| Formula | Symmetry | Case | Functional | Theoretical lowest direct band-gap energy E_dir [eV] | experiment |
|---|---|---|---|---|---|
| rhombohedral yttrium oxide | R-3c | (0001) facet, 7.5 Å film | PBE0@PBE | 5.298 | bulk Y2O3 (Ia-3): band gap = 5.6 eV (approximate) |
| trigonal GaAl2P3 | P3m1 | - | HSE06@PBE | 2.959 | - |
| monoclinic YScInN3 | C2/m | - | DFT (PBEsol) | 1.504 | - |
| Rb2K3Cl5 | C2/m | (010) surface, 8.0 Å film | DFT (PBEsol) | 4.233 | - |
| tetragonal Cd2ZnTe3 | I-4m2 | (100) facet, 4.6 Å film | PBE+D3 | 2.202 | - |
| SiO2 | I-4 | - | PBE0@PBE | 8.216 | SiO2 (P42/mnm): optical gap = 8.75 eV (single crystal, 290 K, optical absorption threshold) |
| tetragonal scheelite bismuth vanadate | - | - | SCAN | 2.435 | - |
| hexagonal Na3Cl2Br | P-6m2 | (11-20) facet, 8.0 Å film | HSE06 hybrid DFT | 5.428 | - |